Calculated properties

Task: estimate the GGA-PBE result for ordered Hf₀.₅Zr₀.₂₅Ti₀.₂₅O₂ (No. 38) (remark: doubtful).
Answer: average electron effective mass 1.34 mₑ

Q: What does GGA-PBE give for Hf2S (P63/mmc) (at 4 GPa)?
A: The lowest zone-centre optic mode frequency (negative when imaginary) is 77.62 1/cm.

Task: estimate the PET-OMat-S+D3(BJ) (machine-learned potential) result for LaSc₅GaN₇ (No. 8) (remark: without LO-TO splitting).
Answer: ω_max(Γ) 629 1/cm

Q: What does PET-MAD-S 1.6 (machine-learned potential) give for Cs₂PbO₃ (No. 36) (2 GPa) (remark: doubtful)?
A: The atomic volume is 21.7 A^3/atom.

Q: What does PET-OMAD-S (machine-learned potential) give for TaTiSi₂ (No. 65) (remark: without LO-TO splitting)?
A: The ω_max(Γ) is 388 1/cm.

Experiment gives WSi2 (P6222) a = 4.614, c = 6.414 Å (hexagonal) and a density of 10.12 g/cm³ (CrSi2 type (C40), X-ray density).
Task: estimate the GGA-PBEsol result for C40 tungsten silicide.
Answer: cell parameter a 4.582 Å, lattice parameter c 6.611 Å, mass density 9.946 g/cm^3, mean NN distance 2.565 Å and shortest W nearest-neighbor distance 2.576 Å

Task: estimate the LDA result for δ-iron monoselenide (+1.5% (0001) biaxial strain, out-of-plane dimension fixed).
Answer: mean density of states in a window of roughly ±0.2 eV centred on EF 1.194 states/eV per atom, average band velocity magnitude at EF 2.850 10⁵ m/s, spin polarization ratio near the Fermi energy -44.65 % and max. atomic spin moment ms 2.200 Bohr magnetons

Q: What does r²SCAN give for BaZnOSe (No. 6)?
A: The average electron effective mass is 0.43 mₑ.

Q: What does GGA-PBE give for ordered Sc₀.₅In₀.₅N (No. 166) (biaxially strained by -2.4% in the (0001) plane)?
A: The strain energy per atom is 19.12 meV per atom and the average in-plane stress (tensile positive) is -10.77 GPa.

Task: estimate the GGA-PBE result for ScAlN2 (Pmmn).
Answer: mass density 4.123 g/cm^3, mean NN distance 2.088 Å, cell parameter a 3.025 Å, unit cell dimension b 4.406 Å, lattice parameter c 6.042 Å and mean bond length between the Al site and its 6 nearest neighbours 2.111 Å

Q: What does EAM (force field) give for B2 TiCo (Pm-3m)?
A: The atomic volume is 14.2 A^3/atom.

In the lab, CoPd (alloy, Fm-3m) shows an ordered moment of 2 μB (for Co, neutron diffuse scattering).
Task: estimate the LDA result for L10 CoPd.
Answer: mean density of states in a window of roughly ±0.2 eV centred on EF 1.207 states/eV per atom, average band velocity magnitude at EF 3.440 10⁵ m/s, spin polarization ratio near the Fermi energy -73.32 % and max. atomic spin moment ms 1.734 Bohr magnetons

Q: What does PET-OMAD-S (machine-learned potential) give for ScGaN2 (P4/mmm) (+1% biaxial strain in the (100) plane)?
A: The strain energy per atom is 3.245 meV per atom and the average in-plane stress (tensile positive) is 4.960 GPa.

Task: estimate the PBE0@PBE result for In2PAs (P3m1).
Answer: theoretical Eg 1.37 eV

Task: estimate the GGA-PBEsol result for ordered Sr₀.₅Ca₀.₅TiO₃ (No. 121) (+4.5% shear, axes [100] and [001]).
Answer: average electron effective mass 0.81 mₑ

Q: What does optB86b-vdW give for ordered In₀.₅Al₀.₅N (No. 122) (remark: doubtful: it includes the strain energy of another functional's geometry)?
A: The total-energy difference E − E_Pmc21 is -7.76 meV per atom.

Q: What does GGA-PBEsol give for molybdenum monoarsenide (MoAs) (No. 109) (same cell size and shape as NbAs)?
A: The bulk elastic modulus is 141 GPa.

Task: estimate the GGA-PBEsol result for BaPbHf2O6 (P4/mmm) (-1.6% biaxial strain in the (001) plane).
Answer: harmonic mean of the directional hole effective masses 0.516 mₑ, strain energy per atom 9.841 meV per atom and average in-plane stress (tensile positive) -6.981 GPa

Q: What does GGA-PBEsol give for zinc-blende GaBi (F-43m) (+0.5% uniaxial strain along [110])?
A: The mean density of states in a window of roughly ±0.2 eV centred on EF is 0.097 states/eV per atom, the strain energy per atom is 0.101 meV per atom and the longitudinal stress in uniaxial tension (+) or compression (−) is 0.266 GPa.

Task: estimate the GGA-PBE result for Ti2SiCN2 (P3m1).
Answer: formation enthalpy -0.96 eV atom⁻¹

Task: estimate the LDA result for AgCuAl₂ (No. 99) (same cell size and shape as AgCuIn₂).
Answer: mean density of states in a window of roughly ±0.2 eV centred on EF 0.426 states/eV per atom

Task: estimate the r²SCAN result for Rb₂PtC₂ (No. 164).
Answer: lowest zone-centre optic mode frequency (negative when imaginary) 38.45 1/cm

Task: estimate the GGA-PBEsol result for ordered Mg₀.₅Zn₀.₅HfO₃ (No. 146).
Answer: mass density 7.876 g/cm^3, mean NN distance 2.031 Å, cell parameter a 5.311 Å, lattice parameter c 14.05 Å and mean bond length between the Hf site and its 6 nearest neighbours 2.092 Å

Task: estimate the GGA-PBEsol result for Hf₃Nb₂WN₆ (No. 65).
Answer: atomic volume 10.8 A^3/atom